Calculated properties

| Crystal | Space group | Case | Theory | Cell volume per atom [Å³/atom] | experiment |
|---|---|---|---|---|---|
| C | R-3m, No. 166 | +2% equibiaxial strain in (0001) | GFN1-xTB (tight binding) | 9 | unstrained C (Fd-3m): volume = 5.67 Å³/atom (diffraction) |